Calculated properties

4H-ZnS in P63mc, +0.8% biaxial strain in the (0001) plane by PET-OMat-S+D3(BJ) (machine-learned potential) -> energy relative to the unstrained cell 1.160 meV/atom, mean in-plane stress, positive in tension 1.193 GPa
rhombohedral ScGa2Al2N5 in R3m by SCAN -> volume 12 Å³/atom
CaSe2 in I4/mmm, +3% uniaxial strain along [001], other dimensions held by HSE06@PBE -> calculated band gap 0.9 eV
orthorhombic IrCoCu2Al4 in Cmm2 by r2SCAN (remark: doubtful: it includes the strain energy of another functional's geometry) -> formation energy -0.5 eV/atom
orthorhombic IrRu3O8 in Cmmm by SCAN (remark: doubtful: it includes the strain energy of another functional's geometry) -> formation energy -1.2 eV/atom
rhombohedral Na2TiMoO6 in R3, under biaxial strain of -3% in the (0001) plane by PBEsol -> calculated band gap 2.1 eV
hexagonal TiMoS4 in P-6m2, under uniaxial strain of +1.5% in the [1-100] direction by GFN1-xTB (tight binding) (remark: doubtful: it relaxed to a cell whose proportions differ from the given one's by over 8%) -> energy relative to the unstrained cell 1.515 meV/atom, uniaxial stress, positive in tension 1.735 GPa
tetragonal Co2HfGa2 in I4/mmm by PBE -> formation energy -0.3 eV/atom
orthorhombic BaSrPb2O6 in Cmmm by SevenNet-0 (machine-learned potential) -> lowest optical phonon at the zone centre (negative if imaginary) -74.32 cm⁻¹
rhombohedral rhodium sesquisulfide in R-3c, under 3 GPa by HSE06@PBE -> calculated band gap 1.1 eV [expt.: Rh2S3 (Pbcn) at ambient pressure: band gap = 0.8 eV (300 K, thermal activation)]
monoclinic Li4Fe2OF8 in Cc by PBE+U -> magnetic moment 0.0 μB/atom
cubic Ga3O4 in Fd-3m by r2SCAN -> density of states within about 0.4 eV of the Fermi level 0.203 states/eV per atom